Compound	Symmetry	Functional	Result	observed
ordered Ba0.75Sr0.25C2	C2, No. 5	evGW0@r2SCAN	theoretical band-gap energy 4.35 eV	-
ZnTe	P63mc	DFT-HSE06	cell volume per atom 29.0 A^3/atom	ZnTe (F-43m): volume = 28.08 Å³/atom (diffraction)